First-principles data

Calculations on Sn5Ge10C (space group P3m1) with HSE (remark: doubtful: it includes the strain energy of another functional's geometry) yield a formation enthalpy of 0.32 eV per atom.
With EAM (force field), we obtain for Ti3TaCo4Cu4 (space group Pmm2) a bulk modulus of 135 GPa.
With AM05, we obtain for ordered Sc0.25Ga0.25In0.25Al0.25N (space group Pm, monoclinic) (remark: doubtful: it includes the strain energy of another functional's geometry) a formation enthalpy of -0.82 eV per atom.
Calculations on PSeO (space group I4/mmm, tetragonal) with mBEEF yield a volume of 14.9 A^3/atom.
Calculations on CaFeNiSi2 (space group I-4m2) with HSE (remark: doubtful: the average over energy may be far from the value at the Fermi level itself, and can even change the other way) yield a mean density of states in a window of roughly ±0.2 eV centred on EF of 0.235 states/eV per atom.
With rev-vdW-DF2, we obtain for 3R-NbS2 (at a pressure of 4 GPa) a calculated bandgap energy of 0.00 eV. In experiments on NbS2 (2H, P63/mmc) at ambient pressure, the band gap is 0 eV (a metal, no gap).
Calculations on hexagonal CaH2 (initial space group Cmcm) with SevenNet-l3i5 (machine-learned potential) yield a volume of 11.2 A^3/atom. In experiments on CaH2 (Pnma), the volume is 12.23 Å³/atom (293 K, diffraction).
Calculations on BaSc2Al2O7 (space group P63/m) (at 4.5 GPa) with MACE-MPA-0 (machine-learned potential) yield a volume of 13.4 A^3/atom.
Calculations on ordered Ga0.75Al0.25Te0.25Se0.75 (space group P3m1, trigonal) ((0001) in-plane biaxial strain of +1%) with r2SCANh yield a calculated Eg (direct) of 1.285 eV.
With LDA, we obtain for FeGaIn (space group Pmmm, orthorhombic) a net magnetic moment μ of 0.00 Bohr magnetons per atom.
Calculations on CsCl-type IrGa (space group Pm-3m, cubic) with optB88-vdW yield a calculated bandgap energy of 0.00 eV.
With GLLB-SC, we obtain for NiAs-type BaO (space group P63/mmc, hexagonal) (at a pressure of 4 GPa) a calculated Eg (direct) of 5.218 eV. As measured, BaO (NaCl type, Fm-3m) at ambient pressure has a smallest direct gap of 3.98 eV (single crystal, 2 K, direct gap at X point).
Calculations on C5RuSe5 (space group C2/c, monoclinic) (at a pressure of 8 GPa) with r2SCAN+rVV10 (remark: doubtful) yield a harmonic average of the effective mass of holes over crystal directions of 0.874 m_0.
With HSE06+D3, we obtain for C10H22 (space group P-1, triclinic) (at a pressure of 0.5 GPa) a cell parameter a of 3.999 Å, a lattice constant b of 4.481 Å, a lattice constant c of 13.28 Å, a ρ_calc of 1.036 g/cm3, a nearest-neighbor distance averaged over all atoms of 1.094 Å and a min. H–1NN distance of 1.090 Å. Measurements on C10H22 (P-1) find a = 4.174, b = 4.724, c = 13.507 Å (150 K, on the paper's own axes).
With r²SCAN, we obtain for Rb3NbSeTe3 (space group R3m, rhombohedral) a harmonic average of the effective mass of holes over crystal directions of 0.890 m_0, an elastic stiffness coefficient c11 of 16.47 GPa, an elastic stiffness coefficient c12 of 9.70 GPa, an elastic stiffness coefficient c13 of 8.58 GPa and an elastic stiffness coefficient c33 of 24.34 GPa.
With sX-LDA, we obtain for ordered FrNa0.5Li0.5Se (space group P-4m2, tetragonal) a calculated Eg (direct) of 2.261 eV and a median optical transition energy of 5.731 eV.
Calculations on CH3BCl5NSi (space group P21/m) with B3LYP yield a calculated bandgap energy of 6.68 eV.
With r2SCAN+rVV10, we obtain for CeFeGa2 (space group Cmcm, orthorhombic) a mean density of states in a window of roughly ±0.2 eV centred on EF of 1.013 states/eV per atom.
With MACE-MPA-0 (machine-learned potential), we obtain for InGa6P5As2 (space group R3m, rhombohedral) a minimum optical phonon frequency ω_min at the Γ point (imaginary modes negative) of 34.38 cm^-1.
Calculations on KAlSiO4 (space group I-4) (-1.5% biaxial strain in the (001) plane) with GGA-PBEsol yield an effective mass of electrons of 0.50 m_0.
Calculations on Mg3Hg2Se5 (space group I-4m2) (+0.75% biaxial strain in the (001) plane) with DD-r2SCANH yield a calculated bandgap energy of 1.61 eV.
With HSE, we obtain for ordered In1.25Al0.75NSb (space group R3m, rhombohedral) a mean density of states in a window of roughly ±0.4 eV centred on EF of 0.268 states/eV per atom.
With PET-OMAD-S (machine-learned potential), we obtain for Mg3PtPd8 (space group R-3m, rhombohedral) an elastic stiffness coefficient c44 of 23.18 GPa, a polycrystalline Poisson's ratio ν (Hill average) of 0.371, a polycrystalline longitudinal sound velocity of 4.615 km s⁻¹, a polycrystalline transverse sound velocity of 2.087 km s⁻¹ and an elastic-constant Debye temperature TD of 274.2 K.
With GW (G0W0@HSE06), we obtain for ordered Mg0.5Zn0.5S (space group P-4m2, tetragonal) ((001) in-plane biaxial strain of +0.75%) a calculated bandgap energy of 4.57 eV.
Calculations on BaPbSe3 (space group I4/mcm, tetragonal) with MS-PBEl (remark: doubtful: it includes the strain energy of another functional's geometry) yield a formation enthalpy of -0.98 eV per atom.
Calculations on Fe3GaGe2 (space group P6/mmm, hexagonal) with LDA yield a mean density of states in a window of roughly ±0.2 eV centred on EF of 0.572 states/eV per atom, a spin polarization P close to the Fermi level of -57.76 % and a highest spin moment of any atom of 1.466 μB.
Calculations on TaAg3Al2 (space group P63/mmc, hexagonal) with GGA-PBEsol yield an elastic stiffness coefficient c33 of 197.2 GPa, an elastic stiffness coefficient c44 of 27.93 GPa, a polycrystalline Poisson's ratio ν (Hill average) of 0.354, a polycrystalline longitudinal sound velocity of 4.431 km s⁻¹, a polycrystalline transverse sound velocity of 2.107 km s⁻¹ and an elastic-constant Debye temperature TD of 277.5 K.
Calculations on Pd6CoSi7 (space group P4/mmm, tetragonal) with r²SCAN yield a mean density of states in a window of roughly ±0.4 eV centred on EF of 0.388 states/eV per atom.
With rev-vdW-DF2, we obtain for Ta2WVS8 (space group P3m1, trigonal) a calculated bandgap energy of 0.00 eV.
Calculations on As4Se3 (space group R-3m) with rev-vdW-DF2 yield a formation enthalpy of -0.09 eV per atom.
With r²SCAN, we obtain for MnC4N6 (space group P42/mnm, tetragonal) (remark: not the ground state) an elastic stiffness coefficient c11 of 18.95 GPa, an elastic stiffness coefficient c12 of 22.11 GPa, an elastic stiffness coefficient c13 of 38.34 GPa, an elastic stiffness coefficient c33 of 165.5 GPa, an elastic stiffness coefficient c44 of 4.23 GPa and a highest spin moment of any atom of 4.500 μB. In experiments on MnC4N6 (Pnnm), the ordered moment is 4.61 μB (for Mn, neutron powder diffraction).
With r²SCAN, we obtain for FeSn (space group C2/m) (spins ferromagnetic) (remark: doubtful: it includes the strain energy of another functional's geometry) a formation enthalpy of 0.16 eV per atom.